Compound & Symmetry & System & Theory & Remark & Result & expt. \\
\hline
cubic CaSiO3 perovskite & Pm-3m & +2% uniaxial strain along [001] & DFT (LDA) & without LO-TO splitting & highest zone-center phonon frequency 780 cm⁻¹ & - \\
tetragonal Hf$_{2}$Ti$_{2}$O & P4/mmm, #123 & - & MACE-MPA-0 (machine-learned potential) & - & volume 16.1 Å³ per atom & - \\
rhombohedral Cd$_{3}$Hg$_{2}$Se$_{5}$ & R3m, #160 & - & optB88-vdW & - & volume 30.5 Å³ per atom & - \\
Ni7Ag & Fm-3m & - & EAM (force field) & - & longitudinal speed of sound in a polycrystal 5.014 km/s; transverse speed of sound in a polycrystal 2.650 km/s; elastic Debye temperature 387.1 K & - \\
Sn2OFBr & Cmme & +1.8% shear strain between [010] and [001] & DFT-PBEsol & - & lowest optical phonon at the zone centre (negative if imaginary) 41.41 cm⁻¹; mean electronic relative permittivity 6.456; long-wavelength refractive index (mean over directions) 2.541 & - \\
Rb2GeF4Br2 & I4/mmm & - & r2SCAN+rVV10 & - & mean electron effective mass 0.59 electron masses & - \\
YAlGe & P21/m & - & DFT-r2SCAN & - & density of states within about 0.4 eV of the Fermi level 0.278 states/eV per atom; highest zone-centre vibration of the computed cell 306.9 cm⁻¹ & - \\
B1 PbSe & - & (110)-plane biaxial strain: -0.5% & rev-vdW-DF2 & - & volume 29.2 Å³ per atom & unstrained PbSe (Fm-3m): volume = 28.71 Å³/atom (diffraction) \\
tetragonal SnGeO$_{4}$ & I$\bar{4}$m2, #119 & (001)-plane biaxial strain: -1.6% & PBEsol on HSE06 bands with spin–orbit coupling & - & electron mobility at 300 K (mean over directions) 290.4 cm²/(V s); electron mobility at 300 K (in the strained plane, on average) 276.9 cm²/(V s); electron mobility at 300 K (normal to the strained plane) 317.5 cm²/(V s) & - \\
orthorhombic Pd$_{5}$Ag$_{3}$ & Cmmm, #65 & under uniaxial strain of +1.6% in the [010] direction, other dimensions fixed & HISS & - & density of states within about 0.2 eV of the Fermi level 0.383 states/eV per atom; energy relative to the unstrained cell 2.042 meV/atom; uniaxial stress, positive in tension 2.654 GPa & - \\
tetragonal RbMgAgTe$_{2}$ & I$\bar{4}$m2, #119 & - & DFT (LDA) & - & lowest optical phonon at the zone centre (negative if imaginary) 48.37 cm⁻¹ & - \\
ZrMnCoGe & F-43m & +3% biaxial strain in the (001) plane, other dimensions held & DFT-PBEsol & without LO-TO splitting & highest zone-center phonon frequency 231 cm⁻¹ & - \\